First-principles data

r2SCAN+SOC gives CuWS4 in P2/c a calculated band gap of 0.00 eV.
HSE03 predicts that FeCaSrRaS₆ in F4̄3m (alternating spin-up and spin-down (001) planes) has a calculated band gap of 0.00 eV.
r2SCAN+D3(BJ) predicts that Ga₃In₅Se₇S in P3m1 (1.5 GPa) has a calculated band gap of 0.90 eV.
optPBE-vdW predicts that RuPdF₆ in P3 (remark: doubtful: a missing or small moment may come from starting with too little spin, or none) has a net magnetic moment of 0.18 μB per atom.
EAM (force field) predicts that Al₅PtCoTa in Pmm2 (remark: doubtful: it relaxed to a cell whose proportions differ from the given one's by over 8%) has a volume of 15.5 Å³ per atom.
LDA predicts that Fe₄VHf₃ in P4/mmm has a net magnetic moment of 0.07 μB per atom.
HSE06+D3(BJ) gives SrClI in C2/m a mean electron effective mass of 0.33 electron masses.
r2SCAN gives zinc-blende CdSe in F4̄3m a volume of 28.9 Å³ per atom. Experimentally, CdSe (P63mc) has a volume of 28.05 Å³/atom (diffraction).
PBEsol predicts that Sc₂NAs in R3̄m has a formation energy of -1.54 eV per atom.
r2SCAN gives Ga₃PdNi₂Mg₃ in P6̄ (+2% [112̄0] uniaxial strain) a density of states within about 0.2 eV of the Fermi level of 0.437 states/eV per atom and a uniaxial stress, positive in tension of 2.528 GPa.
HSE06 predicts that VHfSeTe₃ in Pm has a calculated band gap of 0.00 eV.
ωB97X predicts that TiBaAs₂O₈ in P3̄ (biaxial ε∥ = +1.5%, (0001) plane) has a calculated band gap of 9.71 eV.